First-principles data

hybrid DFT (HSE06) run on Li2AgI3 (No. 36) finished: calculated bandgap energy = 4.23 eV
r²SCAN+rVV10 run on Ba4As2Te (No. 122) finished: calculated bandgap energy = 1.43 eV
r²SCANh run on Ca7Y5Os4O24 (P1) finished: calculated bandgap energy = 0.56 eV
hybrid DFT (HSE06) run on MgIn14TcO24 (P1) finished: calculated bandgap energy = 2.22 eV
DD-RSH-CAM with spin-orbit coupling run on Y6O6(CN2)2Se (No. 164) finished: calculated bandgap energy = 4.03 eV
hybrid DFT (HSE06) run on ordered GeSe0.75S0.25 (No. 160) finished: calculated bandgap energy = 0.45 eV [lab value: GeSe0.75S0.25 (alloy, Pnma): band gap 1.27 eV (nanostructure, diffuse reflectance)]
r²SCAN+rVV10 run on CsIn2Te4 (No. 12) finished: calculated bandgap energy = 0.09 eV